Simulation summary

Measurements on Zr3Cu4Si2 (P-62m) find a volume of 15.55 Å³/atom (diffraction). Zr3Cu4Si2 [No. 189] was studied in DFT (PBE), where its volume equals 15.6 Å³ per atom. Cs13Fe4O17 [P1] was studied in r²SCAN+U, where its formation energy equals -1.46 eV per atom. NaLuHf2O6 [No. 146] was studied in G0W0 with spin-orbit coupling, where its calculated band gap equals 6.89 eV. Within r2SCAN meta-GGA, LuScCu2Si2 [No. 187] is found to have a net magnetic moment of 0.00 μB per atom. Li7N2Cl [No. 166] was studied in r2SCAN meta-GGA, where its volume equals 11.8 Å³ per atom. Within r2SCAN meta-GGA, Tm2CuO4 [Cmce] is found to have a formation energy of -3.05 eV per atom. K2NaMnF6 [I4/m] was studied in r²SCAN+U (remark: the magnetic order is undecided), where its largest atomic moment equals 3.25 μB. Within DFT (HSE06), vanadium monoxide (VO) [No. 59] (start: HSE06) is found to have a band gap of the HSE06 run from which G0W0 starts of 3.17 eV. HgAuF4 [No. 2] was studied in r2SCAN meta-GGA, where its density equals 7.51 g/cm³ and its cohesive energy equals 2.51 eV/atom. Within r2SCAN meta-GGA, Mn3Bi2 [Ibam] is found to have a volume of 23.2 Å³ per atom. KFe2P2 [I4/mmm] was studied in r2SCAN meta-GGA, where its volume equals 19.6 Å³ per atom. Cs2CuAs [Cmcm] was studied in HSE06 hybrid DFT, where its calculated least direct gap equals 1.70 eV, its density equals 4.70 g/cm³ and its energy above competing phases equals -21 meV/atom. Measurements on MoF3 (R-3c) find a density of 4.64 g/cm³. Within r2SCAN meta-GGA, MoF3 [R-3c] is found to have a density of 4.47 g/cm³ and a cohesive energy of 4.66 eV/atom. Within r²SCAN+rVV10, BaAg2SiSe4 [No. 23] is found to have a volume of 25.8 Å³ per atom. Within r²SCAN+rVV10, Cs2P3 [No. 167] is found to have a calculated band gap of 1.33 eV. Within r²SCAN+U, Ca4FeO5 [No. 5] is found to have a calculated least direct gap of 2.63 eV.